{"formula": "ordered Sn0.25Ge0.5Si0.25O2", "sg": "Immm", "xc": "PBEsol", "calculated band gap [eV]": 1.93}
{"formula": "ordered W0.25Mo0.75O3", "sg": "Pm", "case": "+4.5% isotropic strain within the (001) plane", "xc": "rev-vdW-DF2", "hole mass (harmonic mean over directions) [m_e]": 2.383, "energy relative to the unstrained cell [meV/atom]": 33.33, "mean in-plane stress, positive in tension [GPa]": 8.470}
{"formula": "Bi2Ge2Se5", "sg": "Cm", "xc": "PBEsol", "formation energy [eV/atom]": -0.26}
{"formula": "GaSb", "xc": "r2SCAN", "shear modulus (Hill average) [GPa]": 31.86, "Young's modulus (Hill average) [GPa]": 79.32, "elastic constant C11 [GPa]": 83.11, "elastic constant C12 [GPa]": 36.19, "elastic constant C44 [GPa]": 39.10, "measured": "shear modulus = 34.2 GPa (isotropic average of measured elastic constants), Young's modulus = 88 GPa (zincblende, isotropic polycrystal average), C11 = 88.3 GPa (zincblende, 300 K), C12 = 40.4 GPa (single crystal, 298 K, adiabatic), C44 = 43.16 GPa (298 K, ultrasonic wave velocities)"}